HSE06 run on Sr2SiF8 (space group #12), uniaxial [001] strain of +1% finished: length of lattice vector a = 9.685 angstrom, lattice constant b = 7.400 angstrom, cell length c = 4.706 angstrom, mass density = 3.717 g/cc, average nearest-neighbor distance ⟨dNN⟩ = 1.939 angstrom, smallest first-neighbour distance of silicon = 1.655 angstrom
r2SCAN run on Cr7V (space group #139) finished: length of lattice vector a = 4.021 angstrom, cell length c = 11.40 angstrom, mass density = 7.476 g/cc, average nearest-neighbor distance ⟨dNN⟩ = 2.458 angstrom
r2SCAN run on ZnWN2 (space group P63/mmc) finished: length of lattice vector a = 2.910 angstrom, cell length c = 10.79 angstrom, mass density = 11.63 g/cc, average nearest-neighbor distance ⟨dNN⟩ = 2.140 angstrom, smallest first-neighbour distance of nitrogen = 2.126 angstrom, d_max from N to its first coordination shell = 2.184 angstrom
r2SCAN run on Zn3Se2Te (space group #44) finished: length of lattice vector a = 4.120 angstrom, lattice constant b = 12.34 angstrom, cell length c = 5.801 angstrom, mass density = 5.423 g/cc, average nearest-neighbor distance ⟨dNN⟩ = 2.483 angstrom
r2SCAN run on CuYMgP2 (space group #8) finished: length of lattice vector a = 6.967 angstrom, lattice constant b = 4.024 angstrom, cell length c = 6.745 angstrom, mass density = 4.192 g/cc, average nearest-neighbor distance ⟨dNN⟩ = 2.521 angstrom, mean separation ⟨d⟩ between phosphorus and its 7 closest neighbors = 2.654 angstrom
r2SCAN run on Ca4PCl5 (space group #12) finished: length of lattice vector a = 17.50 angstrom, lattice constant b = 4.102 angstrom, cell length c = 7.983 angstrom, mass density = 2.225 g/cc, average nearest-neighbor distance ⟨dNN⟩ = 2.786 angstrom, ∠(a, c) of the conventional cell = 106.3 °
HSE06 run on MgHgO2 (space group R-3m), at 12 GPa finished: length of lattice vector a = 3.075 angstrom, cell length c = 17.87 angstrom, mass density = 8.749 g/cc, average nearest-neighbor distance ⟨dNN⟩ = 1.980 angstrom, relative volume variation = -9.655 %
r2SCAN run on strontium indium oxide (space group #62) finished: length of lattice vector a = 9.847 angstrom, lattice constant b = 3.275 angstrom, cell length c = 11.54 angstrom, mass density = 6.806 g/cc, average nearest-neighbor distance ⟨dNN⟩ = 2.225 angstrom, smallest first-neighbour distance of indium = 2.146 angstrom [experiment: a = 9.809, b = 3.265, c = 11.449 Å (diffraction, on the paper's own axes)]
r2SCAN run on PoGa2S4 (space group #87) finished: length of lattice vector a = 7.523 angstrom, cell length c = 6.154 angstrom, mass density = 4.545 g/cc, average nearest-neighbor distance ⟨dNN⟩ = 2.366 angstrom, smallest first-neighbour distance of sulfur = 2.298 angstrom, d_max from S to its first coordination shell = 2.298 angstrom
rVV10 run on stannous selenide (space group #42), at 3 gigapascals finished: length of lattice vector a = 5.981 angstrom, lattice constant b = 12.36 angstrom, cell length c = 5.981 angstrom, mass density = 5.938 g/cc, average nearest-neighbor distance ⟨dNN⟩ = 2.774 angstrom, smallest first-neighbour distance of selenium = 2.774 angstrom [experiment: SnSe (orthorhombic, Pnma) at ambient pressure: density 6.18 g/cm³]
r2SCAN run on Ti4N2AsSb (space group #187) finished: length of lattice vector a = 3.220 angstrom, cell length c = 12.17 angstrom, mass density = 6.324 g/cc, average nearest-neighbor distance ⟨dNN⟩ = 2.279 angstrom
r2SCAN+rVV10 run on germanium(II) selenide (space group #156) finished: length of lattice vector a = 3.654 angstrom, cell length c = 4.567 angstrom, mass density = 4.766 g/cc, average nearest-neighbor distance ⟨dNN⟩ = 2.547 angstrom [experiment: GeSe (orthorhombic, Pnma): density 5.52 g/cm³]
r2SCAN run on orthorhombic stannous sulfide (space group #62), biaxially strained by -2% in the (100) plane finished: length of lattice vector a = 11.54 angstrom, lattice constant b = 3.879 angstrom, cell length c = 4.456 angstrom, mass density = 5.020 g/cc, average nearest-neighbor distance ⟨dNN⟩ = 2.630 angstrom, smallest first-neighbour distance of sulfur = 2.630 angstrom [experiment: SnS (Pnma): a = 11.19, b = 3.98, c = 4.33 Å (295 K, synchrotron powder XRD, on the paper's own axes); unstrained SnS (herzenbergite, Pnma): density 5.22 g/cm³]
HSE06 run on IrLa6O12 (space group #148), uniaxial [0001] strain of +2.4% finished: length of lattice vector a = 10.21 angstrom, cell length c = 10.14 angstrom, mass density = 6.624 g/cc, average nearest-neighbor distance ⟨dNN⟩ = 2.186 angstrom, smallest first-neighbour distance of lanthanum = 2.325 angstrom, d_max from La to its first coordination shell = 2.741 angstrom
r2SCAN run on Cd2Au2YMg (space group #164), biaxially strained by +1.5% in the (0001) plane finished: length of lattice vector a = 4.796 angstrom, cell length c = 6.485 angstrom, mass density = 9.407 g/cc, average nearest-neighbor distance ⟨dNN⟩ = 2.904 angstrom, smallest first-neighbour distance of cadmium = 2.779 angstrom, d_max from Cd to its first coordination shell = 3.448 angstrom
HSE06 run on Cd3S2Te (space group #44) finished: length of lattice vector a = 4.319 angstrom, lattice constant b = 12.97 angstrom, cell length c = 6.090 angstrom, mass density = 5.149 g/cc, average nearest-neighbor distance ⟨dNN⟩ = 2.595 angstrom, mean separation ⟨d⟩ between cadmium and its 4 closest neighbors = 2.649 angstrom
r2SCAN run on lithium tetraselenophosphate (space group #31), at 6 gigapascals finished: length of lattice vector a = 7.684 angstrom
r2SCAN+rVV10 run on Hf2S3Se (space group #6) finished: length of lattice vector a = 5.988 angstrom, lattice constant b = 3.660 angstrom, cell length c = 6.337 angstrom, mass density = 6.363 g/cc, average nearest-neighbor distance ⟨dNN⟩ = 2.560 angstrom, ∠(a, c) of the conventional cell = 90.13 °
HSE06 run on orthorhombic cadmium diphosphide, biaxially strained by -2.4% in the (001) plane finished: length of lattice vector a = 9.701 angstrom, lattice constant b = 5.309 angstrom, cell length c = 5.328 angstrom, mass density = 4.221 g/cc, average nearest-neighbor distance ⟨dNN⟩ = 2.282 angstrom, smallest first-neighbour distance of phosphorus = 2.163 angstrom [experiment: CdP2 (Pna21): a = 9.9, b = 5.408, c = 5.171 Å (diffraction, on the paper's own axes); unstrained CdP2 (α, Pna21): density 4.19 g/cm³ (single crystal, directly measured density)]
r2SCAN run on calcite-type zinc(II) carbonate finished: length of lattice vector a = 4.661 angstrom, cell length c = 14.95 angstrom, mass density = 4.440 g/cc, average nearest-neighbor distance ⟨dNN⟩ = 1.454 angstrom [experiment: a = 4.66, c = 15.02 Å (smithsonite), density 4.3 g/cm³ (smithsonite)]
r2SCAN run on ZnY3 (space group #123) finished: length of lattice vector a = 3.578 angstrom, cell length c = 8.827 angstrom, mass density = 4.881 g/cc, average nearest-neighbor distance ⟨dNN⟩ = 3.202 angstrom, mean separation ⟨d⟩ between zinc and its 8 closest neighbors = 3.076 angstrom
r2SCAN run on NiAs-type baria (space group #194) finished: length of lattice vector a = 3.785 angstrom, cell length c = 6.615 angstrom, mass density = 6.203 g/cc, average nearest-neighbor distance ⟨dNN⟩ = 2.741 angstrom, smallest first-neighbour distance of oxygen = 2.741 angstrom, d_max from O to its first coordination shell = 2.741 angstrom [experiment: BaO (Fm-3m): density 5.992 g/cm³]
r2SCAN run on gamma-trigermanium tetranitride, uniaxial [111] strain of +1.5% finished: length of lattice vector a = 8.247 angstrom, mass density = 6.489 g/cc, average nearest-neighbor distance ⟨dNN⟩ = 1.928 angstrom, smallest first-neighbour distance of germanium = 1.897 angstrom, d_max from Ge to its first coordination shell = 1.998 angstrom, mean transverse normal strain = -0.179 % [experiment: unstrained Ge3N4 (Fd-3m): a = 8.213 Å (powder, X-ray diffraction); unstrained Ge3N4 (γ, spinel, Fd-3m): density 6.57 g/cm³]
r2SCAN run on CdBeGeS3O (space group #1), biaxially strained by -2% in the (010) plane finished: length of lattice vector a = 5.144 angstrom, lattice constant b = 5.614 angstrom, cell length c = 5.666 angstrom, mass density = 3.970 g/cc, average nearest-neighbor distance ⟨dNN⟩ = 1.937 angstrom, smallest first-neighbour distance of beryllium = 1.567 angstrom